Simulation summary

Hg<sub>2</sub>O in Pn-3m, #224, at 2 GPa / DFT (LDA) / V/N: 21.2 Å³/atom
InTe in C2/m, #12 / PET-OMAD-S+D3(BJ) (machine-learned potential) (remark: doubtful: it relaxed to a cell whose proportions differ from the given one's by over 8%) / V/N: 27.6 Å³/atom [measured: InTe (Fm-3m): volume 29.22 Å³/atom (diffraction)]
Ni / DFT-PBE / net magnetization: 0.68 μB per atom [measured: saturation moment per atom 0.6 μB (bulk)]
NaO<sub>3</sub>Cl in P2<sub>1</sub>/m, #11 / SevenNet-l3i5 (machine-learned potential) (remark: doubtful: it relaxed to a cell whose proportions differ from the given one's by over 8%) / lowest q = 0 optical phonon frequency ν<sub>opt</sub> (minus sign if imaginary): 41.98 cm-1
Nb<sub>3</sub>Ge in Pm-3m, #221 / PET-MAD-S 1.6 (machine-learned potential) / V/N: 17.2 Å³/atom [measured: Nb3Ge (Pm-3n): volume 17.25 Å³/atom (diffraction)]
Zn<sub>2</sub>Mg<sub>2</sub>STe<sub>3</sub> in Pmm2, #25 / DFT-PBEsol / theoretical minimum direct band gap: 1.129 eV
LiLa2FeO6 in R-3, +2.4% biaxial strain in the (0001) plane, other dimensions held / hybrid DFT (HSE06) / maximum site-projected spin moment: 2.657 μB
Na2V3Cl8 in R-3m / DFT-PBE (remark: not the ground state) / formation enthalpy: -1.39 eV atom⁻¹
ZrAlYO<sub>5</sub> in Amm2, #38, at 6 GPa / DFT-PBEsol / theoretical band-gap energy: 3.61 eV
LiK<sub>5</sub>Se<sub>3</sub> in P-62m, #189 / DFT (r2SCAN) / theoretical band-gap energy: 1.82 eV
HfSnO<sub>4</sub> in Cmmm, #65 / DFT-PBE (remark: doubtful; without LO-TO splitting) / highest Γ-point phonon frequency: 741 cm-1
InCdScO<sub>4</sub> in R3m, #160, at 7.5 GPa / DFT-PBEsol / V/N: 13.0 Å³/atom